Computed values

At the r2SCAN level, RbCuF3 (No. 55) shows a density of 4.91 g/cm³, an energy above competing phases of 29 meV/atom and a cohesive energy of 3.81 eV/atom.

According to DD-RSH-CAM with spin-orbit coupling, SrAgAs (No. 194) has a calculated band gap of 0.34 eV.

At the PBE level, hollandite-type KRu4O8 shows a volume of 12.1 Å³ per atom. In experiments on it, the volume is 11.75 Å³/atom (diffraction).

According to r2SCAN, V2Si2O7 (No. 12) has a volume of 10.6 Å³ per atom.